- Sc5Sn3 in #193: PBE unit-cell parameter a 8.451 Å, unit-cell parameter c 6.101 Å [experimental value: a = 8.35, c = 6.055 Å (diffraction)]
- marcasite-type FeSe2 in #58: HSE06+D3 aggregate shear modulus 109 GPa, isotropic modulus of elasticity E 254 GPa, Poisson coefficient ν in the isotropic approximation 0.160, elastic tensor component C11 272 GPa, elastic tensor component C12 37.8 GPa, elastic tensor component C13 77.3 GPa
- C15 CaAl2: r2SCAN unit-cell parameter a 7.983 Å [experimental value: a = 8.04 Å (C15 (Cu2Mg type), diffraction)]
- B2 NiAl in Pm-3m: HSEsol aggregate shear modulus 88.4 GPa, isotropic modulus of elasticity E 228 GPa, Poisson coefficient ν in the isotropic approximation 0.291, elastic tensor component C11 250 GPa, elastic tensor component C12 149 GPa, elastic tensor component C13 149 GPa [experimental value: shear modulus 76 GPa, Young's modulus 188 GPa, Poisson's ratio 0.313 (polycrystal, 295 K), C11 212 GPa, C12 135.4 GPa (single crystal)]
- ZrTe3O8 in Ia-3: HSEsol cell volume per atom 15 Å^3/atom [experimental value: volume 15.06 Å³/atom (293 K, diffraction)]
- monoclinic KLuW2O8: PBE0 (remark: the highest polar mode's) zone-centre transverse optical phonon frequency 952 cm-1
- Fe3Al2Si3O12 garnet: LDA elastic tensor component C33 299 GPa, elastic tensor component C44 79.5 GPa, elastic tensor component C66 79.5 GPa [experimental value: C44 94.4 GPa (almandine garnet, single crystal, 293 K, natural garnet)]
- B2 LuIr in Pm-3m: PBE+D3 unit-cell parameter a 3.323 Å [experimental value: a = 3.332 Å (CsCl type)]